tetragonal NiPtY$_2$ (P4/mmm, no. 123); rev-vdW-DF2; volume: 20.0 Å³/atom
cubic IrGe (P2$_1$3, no. 198); rMS-RPBEl; volume: 14.4 Å³/atom; vs observed: IrGe (Pnma): volume = 15.37 Å³/atom (diffraction)
tetragonal CuAgAu (I4mm, no. 107); PET-OMAD-S (machine-learned potential); volume: 15.0 Å³/atom
orthorhombic Nb$_4$CN$_3$ (Pmm2, no. 25); r2SCAN; volume: 11.0 Å³/atom
trigonal TiZrHfSe$_6$ (P312, no. 149); rVV10; volume: 24.8 Å³/atom
tetragonal Fe$_2$TaZr (P4/mmm, no. 123); r2SCAN; volume: 15.3 Å³/atom
tetragonal GaIr$_2$Sc$_3$ (P4/mmm, no. 123); PET-OMAD-S (machine-learned potential); volume: 16.9 Å³/atom
LaAlSeS (Pm), -1.6% biaxial strain in the (001) plane; PBEsol; volume: 22.4 Å³/atom
SrZrRh2 (P4/mmm); PET-OMat-S (machine-learned potential); volume: 20.6 Å³/atom
monoclinic PtIrMo$_4$Nb$_2$ (Pm, no. 6); r2SCAN; volume: 16.0 Å³/atom
monoclinic ScGe$_2$SbS$_5$ (Cm, no. 8); PET-OMat-S (machine-learned potential); volume: 23.6 Å³/atom
monoclinic In$_4$O$_5$Te (C2/m, no. 12); r2SCAN; volume: 17.3 Å³/atom